{"compound": "Bi2GeO5", "space_group": "Cmc2_1, orthorhombic", "system": "(001) plane strained biaxially by +1%", "observed": "Bi2GeO5 (orthorhombic, Cmc21): optical gap = 3.35 eV (powder, nanostructure, from absorption edge near 370 nm, nanosheet microflowers, UV-vis diffuse reflectance)", "method": "DFT-PBEsol", "calculated band gap [eV]": 2.4}
{"compound": "HfTiFe4", "space_group": "F-43m", "method": "DFT-HSE06", "remark": "doubtful", "calculated band gap [eV]": 0.0}
{"compound": "Ga5AlPBi5", "space_group": "P3m1", "method": "HISS+SOC", "calculated band gap [eV]": 0.0}
{"compound": "CuIn2PSe2", "space_group": "I-4m2, tetragonal", "method": "revTPSS", "calculated band gap [eV]": 0.0}
{"compound": "CN2Zn", "space_group": "R-3m, rhombohedral", "observed": "CN2Zn (I-42d): band gap = 4.32 eV (indirect gap)", "method": "DFT-PBEsol", "calculated band gap [eV]": 2.0}
{"compound": "Ga2InP3", "space_group": "P3m1, trigonal", "system": "(0001) plane strained biaxially by -0.8%", "method": "DD-PBE0", "calculated band gap [eV]": 1.6}
{"compound": "LiNbO2", "space_group": "P6_3/mmc, hexagonal", "system": "(11-20) plane strained biaxially by +0.8%", "method": "GLLB-SC", "calculated band gap [eV]": 2.3}
{"compound": "AlAu", "space_group": "P-3m1", "system": "2 + 2 superlattice", "observed": "AlAu (phase not stated): band gap = 0 eV (metallic, no gap)", "method": "DFT-HSE06", "calculated band gap [eV]": 0.0}
{"compound": "Hg3S3SeTe2Zn3", "space_group": "Cm, monoclinic", "method": "DFT-HSE06", "calculated band gap [eV]": 0.9}
{"compound": "Sc2Sn2Te5", "space_group": "P-3m1, trigonal", "method": "DFT-HSE06", "calculated band gap [eV]": 0.4}
{"compound": "CdF4In2", "space_group": "I4/mmm, tetragonal", "system": "(001) plane strained biaxially by +1.2%", "method": "MS-PBEl", "calculated band gap [eV]": 0.9}
{"compound": "LiPSr", "space_group": "P6_3/mmc, hexagonal", "system": "lattice fixed to that of LiBaP", "method": "DFT-HSE06", "calculated band gap [eV]": 1.6}
{"compound": "ordered In0.25Ga0.75P0.5As0.5", "space_group": "R3m, rhombohedral", "system": "+1.12% shear deformation between [0001] and [1-100]", "method": "r2SCAN+rVV10", "calculated band gap [eV]": 0.6}
{"compound": "Ge2Ni2Sr", "space_group": "Fmmm, orthorhombic", "observed": "Ge2Ni2Sr (ThCr2Si2 type, I4/mmm): band gap = 0 eV (a metal, no gap)", "method": "HSE03", "calculated band gap [eV]": 0.0}
{"compound": "MnGaSn", "space_group": "I4mm", "method": "DFT-HSE06", "remark": "not the ground state", "calculated band gap [eV]": 0.0}
{"compound": "Mg4HgO5", "space_group": "C2/m", "method": "DFT-HSE06", "calculated band gap [eV]": 2.8}
{"compound": "GaAl2BN4", "space_group": "I-42m", "method": "DFT-PBEsol", "calculated band gap [eV]": 3.0}
{"compound": "Ac4N2Se3", "space_group": "C2/m, monoclinic", "method": "DFT-HSE06", "calculated band gap [eV]": 1.8}
{"compound": "ordered Ga0.5Al0.5N", "space_group": "P3m1, trigonal", "method": "HSE06@PBE", "calculated band gap [eV]": 4.2}
{"compound": "Ag2BaSi2", "space_group": "I4/mmm, tetragonal", "system": "(110) plane strained biaxially by +1%", "method": "DFT-HSE06", "calculated band gap [eV]": 0.0}
{"compound": "Mg6SO3Se2", "space_group": "P1", "method": "DFT-HSE06", "calculated band gap [eV]": 2.7}
{"compound": "CuNaS", "space_group": "P6_3/mmc, hexagonal", "method": "TASK", "calculated band gap [eV]": 1.7}
{"compound": "Ge2Si3Sn", "space_group": "I-4m2, tetragonal", "method": "B3LYP", "calculated band gap [eV]": 1.4}
{"compound": "GaSnSe3", "space_group": "P-31m", "method": "HSE06+D3(BJ)", "calculated band gap [eV]": 0.6}
{"compound": "KLiZnSe2", "space_group": "I-4m2", "method": "DFT-HSE06", "calculated band gap [eV]": 2.9}
{"compound": "CuNi2Ru", "space_group": "P-6m2, hexagonal", "system": "(11-20) biaxial strain, ε∥ = +1%, ε⊥ = 0", "method": "DFT-r2SCAN", "calculated band gap [eV]": 0.0}
{"compound": "MgO", "space_group": "R3m, rhombohedral", "observed": "MgO (rock-salt, Fm-3m): band gap = 8.0 eV (approximate value)", "method": "DFT-PBEsol", "calculated band gap [eV]": 3.5}
{"compound": "Bi2S3SbSc6", "space_group": "C2/m, monoclinic", "method": "HISS", "calculated band gap [eV]": 0.0}
{"compound": "AsBa2ISe2Sr2", "space_group": "P2/m, monoclinic", "method": "B3LYP", "calculated band gap [eV]": 1.7}
{"compound": "SSnTe2Tl2", "space_group": "P3m1, trigonal", "method": "LDA (VWN)", "calculated band gap [eV]": 0.0}
{"compound": "rutile O2Sn", "space_group": "P4_2/mnm, tetragonal", "observed": "band gap = 3.5 eV (rutile)", "method": "DFT-HSE06", "calculated band gap [eV]": 2.8}
{"compound": "AsCaClZn", "space_group": "R-3m, rhombohedral", "method": "B3LYP", "calculated band gap [eV]": 2.1}